Simulation summary

| crystal | space group | system | functional | calculated smallest direct gap [eV] | experiment |
|---|---|---|---|---|---|
| monoclinic AlInGa4P4As2 | Cm, no. 8 | - | DFT-r2SCAN | 1.762 | - |
| rhombohedral ordered Cd0.5Hg0.5Te (11-20) | R3m, no. 160 | thickness t = 9.2 Å | DFT-HSE06 | 1.646 | - |
| rhombohedral SnZnS2 | R3m, no. 160 | two-dimensional crystal, 4 monolayers | PBE0@PBE | 1.877 | - |
| monoclinic PbSnTe2 (010) | C2/m, no. 12 | thickness t = 9.2 Å | DFT-PBE | 0.714 | - |
| M'-YTaO4 (010) | P2/c, no. 13 | thickness t = 16.3 Å | DFT (LDA) | 4.097 | bulk YTaO4 (C2/c): optical gap = 5.0 eV (single crystal, absorption edge from Tauc plots of polarized transmittance) |
| CaI2 | Pnnm | - | DFT-PBEsol | 3.334 | - |
| B1 AgBr (001) | - | thickness t = 8.8 Å | HSE06@PBE | 3.559 | bulk AgBr (phase not stated): smallest direct gap = 4.44 eV (4.2 K, exciton peak plus binding energy, optical absorption) |
| In3PAs2 | P3m1 | (11-20) surface, 6.4 Å film | DFT-PBE | 0.827 | bulk In3PAs2 (alloy, F-43m): band gap = 0.7 eV (0 K, transmission edge and photoluminescence) |
| monoclinic Mg5ZnO6 (100) | C2/m, no. 12 | thickness t = 6.3 Å | DFT-r2SCAN | 3.845 | - |
| ordered Ga0.5Al0.5As | - | thin (11-20)-oriented layer, slab thickness ca. 10 Å, Miller indices {110} in the underlying cubic lattice, Sb substitution at the outermost As positions | DFT-PBE | 0.577 | - |
| zinc-blende AlAs (110) | F-43m, no. 216 | thickness t = 18.1 Å | r²SCAN+D3(BJ) | 1.854 | bulk AlAs (F-43m): smallest direct gap = 3.13 eV |
| rock-salt KCl | Fm-3m | (001) surface, 18.7 Å film | DFT-r2SCAN | 5.840 | bulk KCl (rock-salt, Fm-3m): band gap = 8.5 eV (approximate) |